Calculated properties

* HfRuSn (space group F-43m): HSE06 volume 20.9 Å³ per atom
* As2B3Sb (space group I-4m2), -1% (001) biaxial strain: OFR2 calculated band gap 0.82 eV
* AsO3Sc (space group R3m): LDA mean electron mass 1.05 electron masses
* NiV (space group Cmmm): r2SCAN density of states within about 0.2 eV of the Fermi level 1.255 states/eV per atom, mean Fermi velocity 2.140 10⁵ m/s
* ordered PtAl0.25Ga0.75Ge (space group P-43m): HSE06 volume 17.6 Å³ per atom
* HfRhCuSn (space group F-43m): PBEsol elastic constant C44 72.29 GPa, Poisson's ratio (Hill average) 0.426
* KInS (space group P21/m), +1% biaxial strain in the (001) plane: r2SCAN lowest optical phonon at the zone centre (negative if imaginary) 50.71 cm⁻¹, mean electronic relative permittivity 5.790, long-wavelength refractive index (mean over directions) 2.406
* AuGaSe2 (space group I-42d): r2SCAN energy of formation -0.38 eV per atom
* ordered CuGaSeTe0.5S0.5 (space group C2): PBEsol energy of formation -0.43 eV per atom
* La4Na2OS11Ta2 (space group P1), under an applied pressure of 3 GPa: revPBE0 calculated smallest direct gap 3.090 eV
* Fr2K2OBr2 (space group I4/mmm): r²SCAN+D3(BJ)-ATM lowest optical phonon at the zone centre (negative if imaginary) 27.80 cm⁻¹, mean electronic relative permittivity 2.920, long-wavelength refractive index (mean over directions) 1.709
* AlCdSbTe (space group R3m): mBEEF calculated band gap 1.46 eV
* Ga5As2Sb3 (space group Imm2): r2SCAN lowest optical phonon at the zone centre (negative if imaginary) 53.77 cm⁻¹, mean lattice thermal conductivity at 300 K 20.55 W/(m K), mean lattice thermal conductivity at 300 K with a single isotope of each element 20.92 W/(m K)
* Al7N3P2Sb2 (space group R3m): PBEsol energy of formation -0.48 eV per atom
* La2PSe (space group R-3m): PBEsol resistivity times mean free path, ρλ (mean over directions) 19.91 10⁻¹⁶ Ω m², resistivity times mean free path, ρλ (in the basal plane) 19.25 10⁻¹⁶ Ω m², resistivity times mean free path, ρλ (along c) 21.35 10⁻¹⁶ Ω m², Poisson's ratio (Hill average) 0.269, longitudinal speed of sound in a polycrystal 4.749 km/s, transverse speed of sound in a polycrystal 2.670 km/s
* 1T-PdSe2 (space group P-3m1), at 2 GPa: r²SCAN+D3(BJ) calculated band gap 0.00 eV [experiment: PdSe2 (layered pentagonal, Pbca) at ambient pressure: band gap 0.49 eV (300 K, photoconductor spectral response)]
* F6KPt (space group R-3): PBEsol lowest optical phonon at the zone centre (negative if imaginary) 52.85 cm⁻¹
* Al2AuPt (space group Fm-3m): r2SCAN density of states within about 0.2 eV of the Fermi level 0.236 states/eV per atom, mean Fermi velocity 12.02 10⁵ m/s
* RhPdZnAl (space group P4mm): PET-MAD-S 1.6 (machine-learned potential) lowest optical phonon at the zone centre (negative if imaginary) 119.0 cm⁻¹
* Ba2Mg2OP2 (space group I4/mmm): mBEEF mean electron mass 0.29 electron masses
* ordered AlSb0.75As0.25 (space group R-3m), under an applied pressure of 4.5 GPa: HSE06 volume 20.7 Å³ per atom
* cubic perovskite FeO3Sr, -3% (110) biaxial strain: HSE06 lowest optical phonon at the zone centre (negative if imaginary) 153.8 cm⁻¹
* CoNi2Cu3Sn6 (space group R-3): r2SCAN density of states within about 0.4 eV of the Fermi level 0.479 states/eV per atom, highest zone-centre vibration of the computed cell 246.7 cm⁻¹, energy of mixing from NiCuSn2 and CoCuSn2 in the P-3m1 structure 0.658 meV/atom
* Au2Ag3 (space group C2/m): MACE-MPA-0 (machine-learned potential) (remark: without LO-TO splitting) top optical phonon 132 cm⁻¹